Calculated properties

DFT (PBEsol) gives tetragonal AgGaS2 (I-42d, #122) (on the lattice of AgGaSe2) an elastic stiffness constant C33 of 52.91 GPa, an elastic stiffness constant C44 of 31.14 GPa, a polycrystalline Poisson's ratio ν (Hill average) of 0.206, a longitudinal sound speed in the polycrystalline material of 3.891 km/s, a shear sound speed (polycrystalline) of 2.368 km/s and a θD from elastic constants of 268.8 K. In the lab, unstrained AgGaS2 (I-42d) shows a C44 of 24.9 GPa (average of published measurements), a Poisson's ratio of 0.37 and a Debye temperature of 255 K (T -> 0 K). In the lab, unstrained AgGaS2 (tetragonal, I-42d) shows a C33 of 75.8 GPa (single crystal, 298 K).